Calculated properties

Task: estimate the DFT (r2SCAN) result for Mo5B2Si T2 phase.
Answer: length of lattice vector a 6.030 Å, unit cell dimension c 11.10 Å, density ρ 8.714 g/cm³, mean nearest-neighbour (NN) spacing 2.296 Å, shortest Si nearest-neighbour distance 2.568 Å and d_max from Si to its first coordination shell 2.775 Å
Experiment gives Mo5B2Si (I4/mcm) a = 6.001, c = 11.022 Å (powder X-ray diffraction) and a density of 8.81 g/cm³ (T2).

Q: What does DFT-PBEsol give for ordered NiS0.5Se0.5 (P-6m2, No. 187) (under 4.5 GPa pressure)?
A: The length of lattice vector a is 3.492 Å, the unit cell dimension c is 5.067 Å, the density ρ is 7.090 g/cm³, the mean nearest-neighbour (NN) spacing is 2.368 Å, the shortest Se nearest-neighbour distance is 2.407 Å and the d_max from Se to its first coordination shell is 2.407 Å.

Task: estimate the DFT (LDA) result for SrAgAs (P6_3/mmc, No. 194).
Answer: length of lattice vector a 4.443 Å, unit cell dimension c 8.172 Å, density ρ 6.427 g/cm³ and mean nearest-neighbour (NN) spacing 2.803 Å
As measured, SrAgAs (P63/mmc) has a = 4.528, c = 8.294 Å (powder XRD).

Q: What does DFT (r2SCAN) give for Y3Sc3FeSb2 (Amm2, No. 38) (uniaxially strained by +2% along [010])?
A: The length of lattice vector a is 4.046 Å, the cell parameter along the b axis is 13.91 Å, the unit cell dimension c is 7.895 Å, the density ρ is 5.240 g/cm³, the mean nearest-neighbour (NN) spacing is 2.883 Å and the shortest Fe nearest-neighbour distance is 2.647 Å.

Q: What does DFT-PBEsol give for Zr2AgC (P6_3/mmc, No. 194) (-1% (0001) biaxial strain)?
A: The length of lattice vector a is 3.226 Å, the unit cell dimension c is 14.74 Å, the density ρ is 7.558 g/cm³, the mean nearest-neighbour (NN) spacing is 2.456 Å, the shortest C nearest-neighbour distance is 2.262 Å and the d_max from C to its first coordination shell is 2.262 Å.

Task: estimate the DFT-PBEsol result for Ga2In3AlN6 (Amm2, No. 38).
Answer: length of lattice vector a 4.457 Å, cell parameter along the b axis 4.468 Å, unit cell dimension c 13.19 Å, density ρ 7.521 g/cm³ and mean nearest-neighbour (NN) spacing 2.106 Å

Q: What does DFT-PBE give for GaAlWO6 (P-42_1m, No. 113) (-1% (001) biaxial strain)?
A: The length of lattice vector a is 4.542 Å, the unit cell dimension c is 8.908 Å, the density ρ is 6.806 g/cm³, the mean nearest-neighbour (NN) spacing is 1.917 Å, the shortest Ga nearest-neighbour distance is 1.957 Å and the d_max from Ga to its first coordination shell is 2.033 Å.

Q: What does DFT-PBE give for KMgLaWO6 (F-43m)?
A: The length of lattice vector a is 7.968 Å, the density ρ is 6.329 g/cm³ and the mean nearest-neighbour (NN) spacing is 2.120 Å.

Q: What does DFT-PBEsol give for ordered Sc0.75Al0.25N (C2/m, No. 12) (-2.4% (001) biaxial strain)?
A: The length of lattice vector a is 9.990 Å, the cell parameter along the b axis is 3.018 Å, the unit cell dimension c is 5.446 Å, the density ρ is 4.460 g/cm³, the mean nearest-neighbour (NN) spacing is 2.113 Å and the shortest Sc nearest-neighbour distance is 2.142 Å.

Q: What does DFT-PBEsol give for Bi2FeNiO6 (R3) (+1.5% uniaxial strain along [0001])?
A: The length of lattice vector a is 5.437 Å, the unit cell dimension c is 13.37 Å, the density ρ is 9.151 g/cm³, the mean nearest-neighbour (NN) spacing is 2.005 Å, the shortest Ni nearest-neighbour distance is 1.980 Å and the d_max from Ni to its first coordination shell is 2.062 Å.

Task: estimate the DFT (r2SCAN) result for ordered Hf0.5Zr0.5N (P-6m2, No. 187) (uniaxially strained by -3% along [0001]).
Answer: length of lattice vector a 3.177 Å, unit cell dimension c 21.16 Å, density ρ 10.69 g/cm³, mean nearest-neighbour (NN) spacing 2.255 Å, shortest N nearest-neighbour distance 2.244 Å and d_max from N to its first coordination shell 2.278 Å

Task: estimate the DFT (r2SCAN) result for Lu8Te (P-62m, No. 189) (uniaxially strained by -2% along [11-20]).
Answer: length of lattice vector a 8.942 Å, unit cell dimension c 3.704 Å, density ρ 10.02 g/cm³, mean nearest-neighbour (NN) spacing 3.182 Å, shortest Te nearest-neighbour distance 3.067 Å and d_max from Te to its first coordination shell 3.704 Å
In experiments on unstrained Lu8Te (P-62m), a = 9, c = 3.687 Å (diffraction).

Q: What does DFT-PBEsol give for La2Co3 (Cmce) (-2% biaxial strain in the (001) plane)?
A: The length of lattice vector a is 4.598 Å, the cell parameter along the b axis is 9.925 Å, the unit cell dimension c is 7.900 Å, the density ρ is 8.375 g/cm³, the mean nearest-neighbour (NN) spacing is 2.545 Å and the shortest La nearest-neighbour distance is 2.846 Å.
Measurements on La2Co3 (Cmce) find a = 4.853, b = 10.35, c = 7.801 Å (on the paper's own axes).

Q: What does DFT-PBEsol give for L12 Ni3Ge?
A: The length of lattice vector a is 3.526 Å, the density ρ is 9.422 g/cm³, the mean nearest-neighbour (NN) spacing is 2.493 Å, the shortest Ni nearest-neighbour distance is 2.493 Å and the d_max from Ni to its first coordination shell is 2.493 Å.
As measured, Ni3Ge (Pm-3m) has a = 3.574 Å (polycrystal, powder X-ray diffraction).

Q: What does DFT (LDA) give for ZrTiNi2Si4 (Pm, No. 6) (+3% (010) biaxial strain)?
A: The length of lattice vector a is 5.204 Å, the cell parameter along the b axis is 3.692 Å, the unit cell dimension c is 5.688 Å, the density ρ is 5.604 g/cm³, the mean nearest-neighbour (NN) spacing is 2.406 Å and the shortest Ni nearest-neighbour distance is 2.315 Å.

Task: estimate the DFT-PBEsol result for InGa2AlO6 (Cm, No. 8) (+1% (001) biaxial strain).
Answer: length of lattice vector a 12.63 Å, cell parameter along the b axis 3.143 Å, unit cell dimension c 5.840 Å, density ρ 5.538 g/cm³, mean nearest-neighbour (NN) spacing 1.861 Å and shortest In nearest-neighbour distance 2.091 Å